Calculated properties

We ran LDA+U on BaSrCo4O8 (P-3, No. 147) (+3% uniaxial deformation along [0001]) and found that its largest spin moment on one atom is 2.526 μB.
When C24H12Cl4N4O2S8 (P-1) at ambient pressure is measured, the volume is 13.26 Å³/atom (293 K, diffraction). When C24H12Cl4N4O2S8 (P-1, No. 2) (at 1.5 GPa) is calculated with DFT (LDA), the volume is 11.0 Å³ per atom.
We ran DFT (LDA) on C4H2N2S4 (P21/c) (at 4.5 GPa) and found that its volume is 11.0 Å³ per atom.
When tin(II) oxalate (SnC2O4) (C2/c, No. 15) ((001) biaxial strain, ε = -1%) is calculated with DFT-HSE06, the computed smallest direct gap is 3.736 eV.
When ZnN6 (C2, No. 5) is calculated with DFT-HSE06 (remark: doubtful), the mean electron effective mass is 1.54 electron masses.
We ran rev-vdW-DF2 on C7H9NO2S (P1, No. 1) (at 3 GPa) (remark: doubtful) and found that its hole mass (harmonic mean over directions) is 2.413 m_e.
We ran MACE-MPA-0 (machine-learned potential) on SrLi4Ge3 (P4/mmm, No. 123) and found that its formation energy is -0.31 eV per atom.
When Ge4SSe2Te (R3m, No. 160) is calculated with DFT-r2SCAN, the lattice constant a is 3.949 Å, the lattice constant c is 42.96 Å, the density is 5.222 g/cm³ and the mean distance to the nearest neighbour is 2.645 Å.
When Sb2AsS2 (C2/m, No. 12) ((100) biaxial strain, ε = +1.5%) is calculated with MN12-SX, the computed band gap is 1.03 eV.
When Hg6Se4TeS (C222) is calculated with SevenNet-l3i5 (machine-learned potential), the formation energy is -0.18 eV per atom.
We ran DFT-HSE06 on Ba2Ag3Se2Te2 (I4/mmm, No. 139) and found that its density of states within about 0.2 eV of the Fermi level is 0.099 states/eV per atom.
Measurements on V2O3 (R-3c) find a volume of 9.88 Å³/atom (diffraction). When corundum-type vanadium sesquioxide is calculated with SevenNet-0 (machine-learned potential), the volume is 10.7 Å³ per atom.